Formula, Symmetry, Case, lab value, Method, Remark, Result
Si2GeO6, C222, +1.6% [100] uniaxial strain, -, PET-OMat-S+D3(BJ) (machine-learned potential), -, average volume per atom 14.8 Å^3/atom
CuPt-ordered InGaSb2, R3m, -2.4% uniaxial strain along [0001], -, DFT (PBE), -, average volume per atom 32.8 Å^3/atom
half-Heusler NiHfSi, -, -2.25% biaxial strain parallel to (001), -, DFT (PBE), -, "energy relative to the unstrained structure 16.05 meV/atom; average in-plane normal stress (+ tensile, − compressive) -7.214 GPa"
Pb4Pt, P4/nbm, P = 3 GPa, Pb4Pt (P4/nbm) at ambient pressure: volume 26.55 Å³/atom (diffraction), DFT (PBE), -, average volume per atom 27.3 Å^3/atom
Rb5PCl2, P4/mmm, -, -, PBE+D3, -, direction-averaged hole mass mh (harmonic mean) 1.942 m_e
zinc-blende SiGe, F-43m, "+1.5% biaxial strain in the (001) plane, other dimensions held", -, DFT (PBEsol), -, "energy relative to the unstrained structure 5.296 meV/atom; average in-plane normal stress (+ tensile, − compressive) 2.672 GPa"
anatase TiO2, I41/amd, -1.5% biaxial strain in the (001) plane, -, rigid-ion Morse (force field), -, "energy relative to the unstrained structure 5.064 meV/atom; average in-plane normal stress (+ tensile, − compressive) -4.747 GPa"
Sb, Pm-3m, -, volume 31.55 Å³/atom (diffraction), r2SCAN meta-GGA, -, average volume per atom 29.4 Å^3/atom
Ni3IrGeSi3, Pm, -, -, DFT (PBE), -, N(E) within ~0.2 eV of EF 0.276 states/eV per atom
Al8P3As5, P2, constrained to the Ga8P3As5 lattice, -, LAK, -, electron band mass 0.33 m_e
TaScSr2O6, Amm2, -, -, DFT (PBEsol), -, elastic Debye temperature θD 492.5 K
Ni3Pt2Fe, P4/mmm, -1% biaxial strain parallel to (001), -, DFT (PBEsol), -, average volume per atom 12.2 Å^3/atom
Sr2SnTiO6, Pmm2, -, -, rSCAN, doubtful: it includes the strain energy of another functional's geometry, formation enthalpy -2.99 eV/atom
Al5Ta3, P4/mmm, -, -, PET-OMAD-S (machine-learned potential), -, formation enthalpy -0.22 eV/atom
FeNi, R-3m, +1% [0001] uniaxial strain, -, EAM (force field), -, energy relative to the unstrained structure 0.907 meV/atom; σ_uniaxial (tensile > 0) 2.553 GPa
ThSi, P6_3/mmc, +3% [0001] uniaxial strain, -, PET-OMat-S (machine-learned potential), -, frequency of the lowest Γ-point optical mode (negative values denote imaginary frequencies) 66.87 cm^-1
Sb2SSeTe, R3m, -0.75% biaxial strain parallel to (0001), -, PBE+D3(BJ), -, strain perpendicular to the (0001) plane 0.791 %
ScGa5N6, R3, -, -, MACE-MPA-0 (machine-learned potential), -, polycrystalline shear modulus in the Voigt-Reuss-Hill approximation 84.25 GPa; Young's modulus (Voigt–Reuss–Hill average) 212.8 GPa; second-order elastic constant C11 275.7 GPa; second-order elastic constant C12 105.5 GPa; second-order elastic constant C13 74.06 GPa; second-order elastic constant C33 286.7 GPa
YGe2SbTe5, P3m1, -, -, rev-vdW-DF2, -, cell length a 4.276 Å; c lattice constant 17.21 Å; crystallographic density Dx 6.056 g/cm³; ⟨dNN⟩ 2.980 Å; d_min(Te–first shell) 2.926 Å; longest Te bond length in the first coordination shell 3.267 Å
SrBaO2, R-3m, -1.5% biaxial strain parallel to (0001), -, WC, -, "direction-averaged hole mass mh (harmonic mean) 1.097 m_e; energy relative to the unstrained structure 4.373 meV/atom; average in-plane normal stress (+ tensile, − compressive) -2.566 GPa"
Zn3Hf4, P6/mmm, -, -, DFT (PBEsol), -, crystallographic density Dx 12.19 g/cm³; ⟨dNN⟩ 2.708 Å; cell length a 5.172 Å; c lattice constant 5.351 Å; average nearest-neighbor distance at the 12-coordinate Zn site 2.859 Å
InBP2, P-4m2, -, -, LDA (VWN), -, N(E) within ~0.2 eV of EF 0.068 states/eV per atom
PbFCl-type CaFI, -, -, -, PET-MAD-S 1.6 (machine-learned potential), -, formation enthalpy -3.16 eV/atom
SnVS4, -, "two-dimensional (2D) nanosheet, constrained to the NbSnS4 lattice", -, r2SCAN meta-GGA, -, net spin moment 0.17 μB/atom